Simulation summary

Crystal  Symmetry  System  Functional  Remark  Calculated bandgap energy [eV]  expt.
TaMoRuIr5  Pmm2  -  r2SCAN-L  -  0.00  -
Li2SOH2  P1  P1 order with 58% unlike pairs  DFT-HSE06  -  4.85  -
RbNa2P  R3m  on the lattice of CsNa2P  rSCAN  doubtful: the gap is so narrow that the bands may be crossed or inverted  0.07  -
Ta7Ge  Pm-3  on the lattice of V7Ge  DFT-HSE06  -  0.00  -
In3PAs2  Immm  -  DFT-r2SCAN  -  0.00  In3PAs2 (alloy, F-43m): band gap = 0.7 eV (0 K, transmission edge and photoluminescence)
Ca2NiN2  C2/m  -0.5% uniaxial strain along [010]  DFT-HSE06  doubtful  0.66  -
Co2Pd2Cu3  Imm2  -  DFT (LDA)  -  0.00  -
In4Cu6AgAu  P3m1  -  DFT-HSE06  -  0.00  -
C3H3BrN2O3  P21/m  +0.5% biaxial strain in the (100) plane  r2SCAN+D3(BJ)  -  3.33  -
ZrMn2Zn3  P4/mmm  -  optB86b-vdW  not the ground state  0.00  -
ZnBa3S4  R-3c  -  AM05  -  2.12  -
Pt3NbS8  P-3m1  +3.6% biaxial strain in the (0001) plane  GFN1-xTB (tight binding)  doubtful: it relaxed to a cell whose proportions differ from the given one's by over 8%  0.00  -
Ta2Hf3N5  C2/m  -  LAK  -  0.00  -
In2Pd4Ti3ZrSb2  C2  -  r2SCAN0  -  1.40  -
MoWAs2Br2  P3m1  -2% biaxial strain in the (0001) plane  HSE06+D3(BJ)  -  1.08  -
ordered Ni3Si0.5Ge0.5  P4/mmm  -2% uniaxial strain along [100]  OFR2  -  0.00  -